Simulation summary

formula	symmetry	system	theory	remark	result	measured
GaNi2As	Pmc21	+1% biaxial strain in the (001) plane	DFT-PBEsol	-	density of states within about 0.2 eV of the Fermi energy 0.363 states/eV per atom; energy relative to the unstrained structure 1.164 meV per atom; mean biaxial stress (tension positive) 1.457 GPa	-
Th2BiN2	I4/mmm	-	DFT (r2SCAN)	-	a 4.071 angstrom; unit-cell parameter c 14.14 angstrom; density 9.936 g cm⁻³; mean nearest-neighbor separation 2.617 angstrom; distance from bismuth to the closest atom in its first coordination shell 3.739 angstrom; first-shell Bi bond distance (max.) 4.079 angstrom	a = 4.075, c = 13.62 Å (diffraction), density = 10.3 g/cm³ (U2N2Sb type, body-centered tetragonal, X-ray density)
TiSSe	-	sheet	RPBE	doubtful	vacuum work function 5.31 eV	-
Sn2Pb2Au	Ccc2	-	DFT (r2SCAN)	-	heat of formation -0.01 eV per atom	-
Pd2PBr	P-6m2	-	rev-vdW-DF2	-	heat of formation 0.08 eV per atom	-
Y2LuLaO6	Pm	-	DFT-PBE	-	mean atomic volume 14.4 A^3/atom	-
ReWTaAsP2	Cm	-	MACE-MPA-0 (machine-learned potential)	-	lowest optical phonon frequency at Γ (imaginary shown as negative) -50.21 1/cm	-
TaScO4	P-4m2	-	DFT-PBE	-	hole effective mass (harmonic mean over directions) 1.304 mₑ	-
A15 AuNb3	-	on the lattice of Nb3Rh	DFT-PBE	-	density of states within about 0.2 eV of the Fermi energy 1.369 states/eV per atom	-
GaS	-	nanosheet, -1.6% uniaxial strain along a shortest lattice vector	PW91	-	ionization potential 6.31 eV	-
Sm2Te3	Pnma	-	PET-OMat-S (machine-learned potential)	-	mean atomic volume 32.0 A^3/atom	-
ordered PbHf0.5Zr0.5O3	P4/mmm	-	DFT (r2SCAN)	-	calculated energy band gap 2.89 eV	-
LiSbTi2S6	R3	-	SevenNet-l3i5 (machine-learned potential)	-	heat of formation -1.00 eV per atom	-
Sn5Cd3O8	Fmm2	-	DFT-PBE	doubtful: it includes the strain energy of another functional's geometry	heat of formation -1.05 eV per atom	-
HfTi2Sr3O9	P4/mmm	+2.25% biaxial strain in the (001) plane, other dimensions held	DFT-PBE	-	mean nearest-neighbor separation 2.169 angstrom; distance from oxygen to the closest atom in its first coordination shell 1.932 angstrom; first-shell O bond distance (max.) 2.102 angstrom	-
ordered In0.75Ga0.25S	I-42m	-	DFT (LDA)	-	mean atomic volume 22.3 A^3/atom	-
ScPS4	I-4	-	AM05	-	heat of formation -0.74 eV per atom	-
Rh	-	-	MACE-MPA-0 (machine-learned potential)	-	longitudinal wave speed c_L in a polycrystal 6.412 km s⁻¹; polycrystalline transverse sound velocity 3.515 km s⁻¹; θ_D from elastic constants 482.4 K	longitudinal speed of sound = 6190 m/s (fcc, 293 K), transverse speed of sound = 3.64 km/s, Debye temperature = 480 K (fcc)
SnHf3O8	P-4m2	at 6 GPa	DFT (r2SCAN)	-	mean atomic volume 10.8 A^3/atom	-
GeSi5N8	Pm	-1.5% biaxial strain in the (001) plane	DFT-PBE	-	first-shell Si bond distance (max.) 1.764 angstrom; out-of-plane strain ε_⊥ for the (001) orientation 1.072 %	-
NaBiS2	P4/mmm	-	AM05	-	mean atomic volume 22.6 A^3/atom	-
PbSi2Ge3	C222	-	DFT-PBEsol	-	density of states within about 0.4 eV of the Fermi energy 0.091 states/eV per atom	-
ordered CuIn0.5Ga0.5O2	Pmma	+4.5% uniaxial strain along [001]	DFT-PBE	-	a 11.53 angstrom; unit-cell parameter b 3.144 angstrom; unit-cell parameter c 5.806 angstrom; density 5.926 g cm⁻³; mean nearest-neighbor separation 1.926 angstrom; distance from copper to the closest atom in its first coordination shell 1.860 angstrom	-
ordered Mg0.5Cd0.25Zn0.25O	P4/mmm	P4mm order with 57% unlike pairs	DFT-PBE	-	energy relative to the P4mm ordering with 29% unlike pairs 2.910 meV per atom	-
Ni2Ir	I4/mcm	-	DFT-PBE	-	mean atomic volume 13.5 A^3/atom	-
Gd2Ir2RhAl9	Cmcm	-	PBE+U	-	net magnetic moment μ 0.00 μB per atom	-
ZrSi3O8	Immm	-	DFT-PBEsol	-	effective mass of electrons 0.89 mₑ	-
Ga6AlP2As5	R3m	-	SCAN	doubtful: the cell isn't fully relaxed	hole effective mass (harmonic mean over directions) 0.164 mₑ	-
CuO	-	sheet	DFT-PBEsol	doubtful	density of states within about 0.2 eV of the Fermi energy 0.576 states/eV per atom	-
Lu2O3	Ia-3	-	PW91	-	calculated direct gap E_g,dir 3.543 eV	band gap = 5.5 eV
Ni3Sb2PCl	C2	-	DFT-PBEsol	-	calculated energy band gap 0.00 eV	-
PbZrBa2O6	P4/mmm	+3% uniaxial strain along [001], other dimensions held	DFT-PBEsol	-	calculated direct gap E_g,dir 0.480 eV	-